With RPBE, we obtain for the (001) surface of Y4Co3Ga16 [P4/mmm] a DFT-RPBE adsorption energy E_ad of molecularly adsorbed CO2 of -0.79 eV. Calculations on Y6GaSe3S2 [C2/m] with r2SCAN+rVV10 yield an incompressibility of 82 GPa. With r2SCAN+rVV10, we obtain for Cs2AsCl5 [I4mm] a G of 7 GPa and a tensile modulus of 18 GPa. With r2SCAN meta-GGA, we obtain for RbScS2 [R-3m] an incompressibility of 52 GPa. With r2SCAN meta-GGA, we obtain for the (11-3) surface of Ti2ON2 [P1] a surface energy per unit area of 1.22 J/m2. Calculations on Ta2FeAl3 [Pbcm] with r2SCAN meta-GGA yield a net spin moment of 0.00 μB per atom. With r2SCAN, for its lowest face, we obtain for TaMoN [P4/nmm] a surface energy of 1.43 J/m2 and a Φ of 2.68 eV. With r2SCAN meta-GGA, we obtain for the (011) surface of MnFeSi2 [P21] a surface energy per unit area of 1.83 J/m2. With r2SCAN meta-GGA, we obtain for ScMgMo [P4/nmm] an atomic volume of 20.3 Å^3/atom. Calculations on a (10-1) slab of Ba6Sb3O2 [C2/m] with r2SCAN meta-GGA yield a surface energy per unit area of 0.36 J/m2. Calculations on Sr4Ca11VO16 [I4/mmm] with r2SCAN meta-GGA yield an incompressibility of 112 GPa. With r2SCAN meta-GGA, we obtain for a (111) slab of Cs3IO5 [Cmcm] a surface energy per unit area of 0.27 J/m2. Calculations on a (131) slab of LaIn4 [Cmmm] with r2SCAN meta-GGA yield a surface energy per unit area of 0.67 J/m2. Calculations on a (210) slab of antiperovskite Sc3PbB with r2SCAN+rVV10 yield a vacuum work function of 3.58 eV. With RPBE, we obtain for CeOs3B2 [P6/mmm] (remark: −1.00 eV and −1.24 eV on other faces) an adsorption energy of atomic nitrogen at the GGA-RPBE level of -1.66 eV. With r2SCAN+rVV10, we obtain for CuSn2Sb3 [I-4m2] an atomic volume of 31.6 Å^3/atom. Calculations on Ca4NF5 [Immm] with an estimate of Ce³⁺'s light (PBEsol ΔSCF and a learned potential's force constants, scaled to measurement) yield an estimated E_em (Ce³⁺, 5d→4f) of 2.16 eV. With r2SCAN+rVV10, we obtain for Cs2GeTe4 [Pnma] a mass density of 5.07 g/cc, a decomposition energy ΔE_d (compound minus competing phases) of -10 meV per atom and a cohesive energy per atom of 2.94 eV/atom. As measured, Cs2GeTe4 (orthorhombic) has a density of 5.06 g/cm³ (single crystal, X-ray density from lattice parameters). Calculations on LaSi3N5 [P212121] with r2SCAN meta-GGA yield an incompressibility of 178 GPa. Calculations on CaNi4O8 [R-3m] with r2SCAN+U yield an atomic volume of 11.9 Å^3/atom. With r2SCAN meta-GGA, we obtain for AgIn3P2Te2 [P-4m2] a net spin moment of 0.00 μB per atom. With r2SCAN meta-GGA, we obtain for the neutral Zn vacancy (V_Zn) in GdPtZn2 [Cmcm] (Zn-rich) a defect formation enthalpy ΔH_f of 1.43 eV. With r2SCAN meta-GGA, we obtain for LaCu3 [Cmcm] an E_form of -0.14 eV/atom. With HSE06 with spin-orbit coupling where it matters, at 300 K, we obtain for Ba3P6O6N8 [P-3] an electron density-of-states effective mass (HSE06) of 2.26 mₑ. With r2SCAN meta-GGA, we obtain for filled β-Mn-type Mo3Re2C a net spin moment of 0.00 μB per atom. With HSE06 hybrid DFT, we obtain for ε-Ag2V4O11 [C2/m] a static relative permittivity of 77.9. Calculations on Ti2WIn [P4/mmm] with r2SCAN+rVV10 yield an atomic volume of 17.2 Å^3/atom. Calculations on Ba3Sc2O5Te [P4/mmm] with r2SCAN meta-GGA yield an atomic volume of 19.1 Å^3/atom. Calculations on a (21-34) slab of La3YO6 [R-3] with r2SCAN meta-GGA yield an ionization energy (IE) calculated with a semilocal XC functional of 4.75 eV and a CBM depth below vacuum (semi-local functional) of 0.43 eV. Calculations on Zr2Ni3Si4 [Cmce] with GGA-PBEsol yield a mass density of 6.50 g/cc, a decomposition energy ΔE_d (compound minus competing phases) of -17 meV per atom and an electronic density of states at the Fermi level N(E_F) of 0.37 per eV per atom. With r2SCAN meta-GGA, we obtain for a (110) slab of Zr6Cu16Al7 [Fm-3m] a surface energy per unit area of 1.93 J/m2. Calculations on a (111) slab of AcH3 [Fm-3m] (atoms: as cut, against: InP) with r2SCAN+rVV10 yield an ionization energy (IE) calculated with a semilocal XC functional of 3.90 eV and a CBM depth below vacuum (semi-local functional) of 2.86 eV.